Crystal	Space group	System	experiment	Method	Remark	Work function [eV]
(010) PtNiSi2 surface	Pmc2_1, #26	17.6 Å thick film	-	DFT (LDA)	-	5.00
(100) gallium antimonide surface	I-4m2, #119	8.3 Å thick film	GaSb (F-43m): work function = 4 eV (single crystal, (100) face, p-type)	DFT (r2SCAN)	-	4.58
(001) PdNi surface	Pmmn, #59	5.4 Å thick film	-	vdW-DF-cx	-	4.65
NiAs-type VP	P63/mmc	(10-10) surface, 8.0 Å film	-	WC	-	4.81
(010) Hf2CN surface	C2/m, #12	4.9 Å thick film	-	DFT (r2SCAN)	-	3.41
tellurium	-	film, in (001) orientation,, roughly 10 Å in thickness, outermost Te sites occupied by Se	-	WC	-	5.58
(111) fluorite-type PtIn2 surface	-	7.3 Å thick film	-	DFT-PBEsol	-	4.13
(010) PtPd2Hg surface	C2/m, #12	5.8 Å thick film	-	DFT-PBE	-	4.84
(110) Hf2PtCu surface	P4/mmm, #123	7.0 Å thick film	-	RPBE	-	3.85
(101) CaCo2Ge2 surface	I4/mmm, #139	7.4 Å thick film	-	optB86b-vdW	-	4.40
RuCo6	C2/m	(100) surface, 3.9 Å film	-	RPBE	-	3.86
rock-salt HfN	Fm-3m	(001) surface, 6.7 Å film	HfN (Fm-3m): work function = 3.7 eV	DFT-PBE	-	2.13
(111) CaF2-type cobalt disilicide surface	-	18.4 Å thick film	CoSi2 (Fm-3m): work function = 4.77 eV (photoemission in ultrahigh vacuum)	r2SCAN+rVV10	-	5.30
(100) SrPd2Ge2 surface	I4/mmm, #139	4.4 Å thick film	-	DFT (r2SCAN)	-	3.65
C4As3PTe2	-	sheet	-	DFT-PBEsol	doubtful	4.60
(100) Ti2Mo5 surface	C2/m, #12	9.8 Å thick film	-	DFT-PBEsol	-	3.85